Simulation summary

Q: What does r²SCAN give for marcasite FeTe₂ (Pnnm)?
A: The computed minimum vertical gap between the valence and conduction bands is 0.91 eV.

Q: What does HSE give for orthorhombic GaCdHg₂CuTe₅ (C222₁)?
A: The computed minimum vertical gap between the valence and conduction bands is 0.76 eV.

Q: What does HSE give for trigonal Ga₂AuIr₈Ta₉Ge₇ (P3m1)?
A: The computed minimum vertical gap between the valence and conduction bands is 1.34 eV.

Task: estimate the HSE result for orthorhombic Na₂SeO₄ (Fddd).
Answer: computed minimum vertical gap between the valence and conduction bands 5.77 eV

Q: What does r2SCAN+U give for Cu3Sc2AlO6 (P63/mcm)?
A: The computed minimum vertical gap between the valence and conduction bands is 2.92 eV.

Q: What does r2SCAN+D4 give for TeSeO4 (P42/n)?
A: The computed minimum vertical gap between the valence and conduction bands is 3.23 eV.

Q: What does HSE give for tetragonal BeZn₃Se₄ (P-4m2)?
A: The computed minimum vertical gap between the valence and conduction bands is 2.67 eV.

Q: What does HSE give for tetragonal Ni₅Hf₆Sb₈ (I-4)?
A: The computed minimum vertical gap between the valence and conduction bands is 0.63 eV and the computed energy gap including spin-orbit interaction is 0.22 eV.

Task: estimate the r2SCAN+D4 result for trigonal Cu₂Li₄Te₃ (P-3m1).
Answer: computed minimum vertical gap between the valence and conduction bands 1.62 eV

Task: estimate the r2SCAN+rVV10 result for rhombohedral WTe₃O₉ (R-3).
Answer: computed minimum vertical gap between the valence and conduction bands 3.37 eV

Task: estimate the r2SCAN0 result for monoclinic K₂Hf₃O₈ (P2₁/m).
Answer: computed minimum vertical gap between the valence and conduction bands 6.51 eV, theoretical density 6.47 g/cm³ and energy above the lowest-energy combination of other phases 80 meV per atom

Q: What does HSEsol give for cubic ScP (F-43m)?
A: The computed minimum vertical gap between the valence and conduction bands is 2.33 eV, the theoretical density is 2.48 g/cm³ and the energy above the lowest-energy combination of other phases is 613 meV per atom.
Measurements on ScP (Fm-3m) find a band gap of 1.1 eV and a density of 3.28 g/cm³ (X-ray).

Q: What does HSE give for triclinic V₃CuO₈ (P-1)?
A: The computed minimum vertical gap between the valence and conduction bands is 2.59 eV.

Task: estimate the HSE result for orthorhombic MoSnO₄ (Pnna).
Answer: computed minimum vertical gap between the valence and conduction bands 1.99 eV

Task: estimate the r2SCAN+D4 result for monoclinic ordered GeSe₀.₅S₀.₅ (P2₁/m).
Answer: computed minimum vertical gap between the valence and conduction bands 1.18 eV
Measurements on GeSe0.5S0.5 (alloy, Pnma) find a smallest direct gap of 1.38 eV (polarised absorption and photoreflectance).

Task: estimate the HSE result for monoclinic ordered Hg₀.₂₅Cd₀.₇₅Sb₀.₇₅As₀.₅P₀.₇₅ (P2₁).
Answer: computed minimum vertical gap between the valence and conduction bands 1.15 eV, theoretical density 5.53 g/cm³ and energy above the lowest-energy combination of other phases 70 meV per atom